Computed values

formula & symmetry & system & functional & volume per atom [Å^3/atom] & observed \\
\hline
YScAlN3 & C2/m & - & PET-MAD-S 1.6 (machine-learned potential) & 11.6 & - \\
rutile SnO$_{2}$ & - & -2.4% isotropic strain within the (110) plane & PBE & 12.1 & unstrained SnO2 (P42/mnm): volume = 11.91 Å³/atom (diffraction) \\
ordered Ga$_{1.5}$Al$_{0.5}$O$_{3}$ & R3, #146 & +2% isotropic strain within the (0001) plane & PET-OMat-S (machine-learned potential) & 10.0 & - \\
Si$_{3}$C & P3m1, #156 & - & r2SCAN+rVV10 & 14.6 & - \\
Ba$_{2}$CaTeO$_{6}$ & Fm$\bar{3}$m, #225 & - & PET-OMat-S (machine-learned potential) & 15.4 & - \\
zinc blende GaN & F$\bar{4}$3m, #216 & +2.4% isotropic strain within the (110) plane & PBE & 12.3 & unstrained GaN (P63mc): volume = 11.52 Å³/atom (diffraction) \\
Ba$_{2}$SnTiO$_{6}$ & Fm$\bar{3}$m, #225 & -1% isotropic strain within the (001) plane & PBE & 13.6 & - \\
Ge2CSe6 & C222 & at 3 GPa & r2SCAN+D3(BJ)-ATM & 27.5 & - \\
C15 GdPt$_{2}$ & - & - & PBEsol & 18.4 & volume = 18.54 Å³/atom (diffraction) \\
In$_{3}$PAsSb & Imm2, #44 & - & PBE & 30.4 & - \\
Zr$_{2}$TiMoSi$_{8}$ & P2, #3 & -1% [100] uniaxial strain & PBE & 15.1 & - \\
simple cubic Bi & - & - & LDA & 32.8 & Bi (R-3m): volume = 35.07 Å³/atom (78 K, diffraction) \\